Computed values

compound	space group	case	functional	remark	result	experiment
CaMg4Y	F-43m, No. 216	-	r²SCAN	-	mean atomic volume 27.0 Å³/atom	-
GaAl3O6	Cm, No. 8	-	PET-MAD-S 1.6+D3(BJ) (machine-learned potential)	-	mean atomic volume 9.6 Å³/atom	-
AlGaN2	P3m1, No. 156	-	PBE	-	C33 368.6 GPa; C44 96.92 GPa; Poisson's ratio (Voigt–Reuss–Hill average) 0.246; HV (empirical estimate) 16.93 GPa; longitudinal wave speed cL in a polycrystal 8.486 km/s; vt (polycrystal) 4.924 km/s	-
NaBiTi2O6	P4/mmm	-	r²SCAN	doubtful	hole eff. mass (directional harmonic avg.) 1.461 m₀	-
NiRu	R-3m	+3.6% biaxial strain in the (0001) plane	PBE	-	density of states within about 0.2 eV of the Fermi energy 1.600 states/eV per atom; mean Fermi velocity ⟨vF⟩ 2.861 10⁵ m/s; E_strained − E_unstrained 50.35 meV per atom; avg. in-plane stress (+ = tension) 16.12 GPa	-
Mg3Bi	Pm-3m, No. 221	-	rSCAN	-	density of states within about 0.2 eV of the Fermi energy 0.363 states/eV per atom	-
Sr3Fe2O5Cl2	I4/mmm, No. 139	-	PBE	-	density of states within about 0.4 eV of the Fermi energy 0.284 states/eV per atom; spin polarization near the Fermi level -27.15 %; maximum atom-resolved spin moment 3.586 μB	ordered moment = 4.4 μB (for Fe, at a low temperature, by neutron diffraction, on a powder)
InGaS2	P-6m2, No. 187	under biaxial strain of +1.5% in the (0001) plane	optB88-vdW	-	frequency of the lowest Γ-point optical mode (negative values denote imaginary frequencies) 30.90 cm^-1	-
MnFePtNi	P4mm, No. 99	-	r²SCAN	-	net magnetic moment μ 2.05 μ_B/atom	-
Zn3SSeTe	Cm, No. 8	-0.8% uniaxial deformation along [010]	HSE06@PBE	-	calculated bandgap 1.82 eV	-
AgIn2	I4/mcm, No. 140	-	PBE	-	mean atomic volume 25.0 Å³/atom	volume = 22.17 Å³/atom (diffraction)
CuAu-ordered Ga2AsP	P-4m2, No. 115	-	GW (G₀W₀@LDA)	-	calculated min. direct gap 1.603 eV	GaP0.5As0.5 (alloy, F-43m): smallest direct gap = 2.04 eV (polycrystal, 1e+17 carriers per cm³, 300 K, electroreflectance)